DFT results

Task: estimate the r2SCAN+rVV10 result for O6 Sb1 Sc1 Ti1 [P2₁2₁2, No. 18].
Answer: volume 11.2 Å³/atom

Q: What does DFT (PBEsol) give for La2 N7 Ni1 Sr2 Ta2 [Immm, No. 71]?
A: The volume is 15.6 Å³/atom.

Q: What does r2SCAN+rVV10 give for Sb1 Se4 Si1 [C2/c, No. 15]?
A: The volume is 29.6 Å³/atom.

When Ca2Mn3O8 (C2/m) is measured, the volume is 11.53 Å³/atom (diffraction).
Q: What does r2SCAN+U give for Ca2Mn3O8 [C2/m]?
A: The volume is 11.5 Å³/atom.